DFT results

## Sr2WAlO6 (Fm-3m)
PBEsol results
highest zone-centre vibration of the computed cell: 853.5 cm⁻¹
Poisson's ratio (Hill average): 0.264
longitudinal speed of sound in a polycrystal: 6.867 km/s
transverse speed of sound in a polycrystal: 3.890 km/s
elastic Debye temperature: 570.7 K

## Hg2 Li1 S4 Tl1 (I4̄2m)
optB88-vdW results
elastic constant C44: 19.98 GPa
Poisson's ratio (Hill average): 0.362
longitudinal speed of sound in a polycrystal: 3.108 km/s
transverse speed of sound in a polycrystal: 1.445 km/s
elastic Debye temperature: 164.1 K

## Sn2 Ti6 Zn1 (P6̄2m)
PET-MAD-S 1.6 (machine-learned potential) results
remark: doubtful: it relaxed to a cell whose proportions differ from the given one's by over 8%
volume: 17.9 Å³ per atom

## Al4 S3 Se3 (Cm), under uniaxial strain of +0.5% in the [001] direction
GW (G₀W₀@r2SCAN) results
calculated band gap: 2.67 eV

## LaInF4 (C2/c)
HSE03+SOC results
calculated smallest direct gap: 3.820 eV
hole mass (harmonic mean over directions): 1.673 m_e

## Nb2Rh2BiSb (P-4m2)
HISS results
calculated band gap: 0.00 eV

## Cd4Zn2SSe5 (P3m1)
LAK results
calculated band gap: 1.54 eV

## C3 Nb1 V1 W1 (I4mm)
HSE06 results
density of states within about 0.2 eV of the Fermi level: 0.351 states/eV per atom
shear modulus (Hill average): 216.0 GPa
Young's modulus (Hill average): 534.1 GPa
elastic constant C11: 667.0 GPa
elastic constant C12: 257.5 GPa
elastic constant C13: 151.9 GPa

## Ag2 O4 Si1 Zn1 (Pc), +3% (001) biaxial strain, out-of-plane dimension fixed
PET-MAD-S 1.6 (machine-learned potential) results
remark: without LO-TO splitting
top optical phonon: 873 cm⁻¹

## Ca2 F6 Hg1 (Immm)
LDA results
lowest optical phonon at the zone centre (negative if imaginary): 101.3 cm⁻¹

## silicon carbide (P3m1), biaxially strained by +3% in the (112̄0) plane
BEEF-vdW results
volume: 11.0 Å³ per atom
observed: unstrained SiC (R3m): volume 10.35 Å³/atom (diffraction)

## titanium diselenide (P6₃mc), biaxially strained by +1.6% in the (0001) plane
optB88-vdW results
remark: without LO-TO splitting
top optical phonon: 288 cm⁻¹

## LuIn2GaN4 (P3m1)
PBEsol results
energy of formation: -0.48 eV per atom

## MoSnO4 (P213)
PBEsol results
remark: doubtful: two programs disagree under PBEsol
energy of formation: -1.80 eV per atom

## Hf2SnPtSe8 (P2/m), -1.2% uniaxial strain along [100]
r2SCAN+D3(BJ) results
volume: 24.7 Å³ per atom

## Al1 Cu2 Ru1 (F4̄3m)
HSE12s results
bulk modulus: 174 GPa

## Au2 Mg1 Si2 Ti1 (P6̄m2)
r2SCAN+D3(BJ)-ATM results
net moment: 0.04 μB per atom

## Cu3PS4 (I-42m)
HISS results
calculated band gap: 2.60 eV

## Al1 Sc1 Sn1 (I4/mmm)
r2SCAN results
calculated band gap: 0.00 eV

## Cl4 O4 Sc3 V1 (Fmm2)
MS1 results
remark: doubtful
mean electron mass: 4.47 electron masses

## hcp Ru (P63/mmc), +3% uniaxial strain along [11-20]
LDA results
density of states within about 0.2 eV of the Fermi level: 0.775 states/eV per atom
mean Fermi velocity: 6.666 10⁵ m/s
energy relative to the unstrained cell: 18.69 meV/atom
uniaxial stress, positive in tension: 14.59 GPa

## Br6 Pd1 Pt1 (R3̄)
HSE06 results
remark: doubtful: a missing or small moment may come from starting with too little spin, or none
lowest optical phonon at the zone centre (negative if imaginary): -39.25 cm⁻¹

## Al3 As2 Sb1 (P3m1)
PBEsol results
energy of formation: -0.30 eV per atom

## Ru1 Ti3 (Cmcm)
PBEsol results
elastic Debye temperature: 404.1 K

## Cd5 Se4 Te1 (C2/m)
LAK results
density of states within about 0.2 eV of the Fermi level: 0.075 states/eV per atom

## Al2 Cd1 Cl8 Zn1 (P1)
DSH+SOC results
calculated band gap: 5.60 eV

## Al1 Ga1 In2 Sb4 (I4̄)
r2SCAN results
density: 5.277 g/cm³
mean distance to the nearest neighbour: 2.708 Å
lattice constant a: 6.359 Å
lattice constant c: 12.66 Å
mean distance from Sb to its 4 nearest neighbours: 2.752 Å

## Cu1 P1 S1 Si1 (R3m)
TASK results
calculated smallest direct gap: 1.670 eV

## As3 Ga2 In4 Sb3 (P3m1)
AM05 results
volume: 29.7 Å³ per atom

## C2 N3 Ru2 W3 (P6̄m2), at the lattice parameters of Nb₂W₃C₂N₃
SCAN results
calculated band gap: 0.00 eV

## TiHfGe (P4/nmm)
MS0 results
energy of formation: -0.46 eV per atom

## La6 N2 O2 S1 Se3 (Cm)
r2SCAN results
mean electron mass: 0.95 electron masses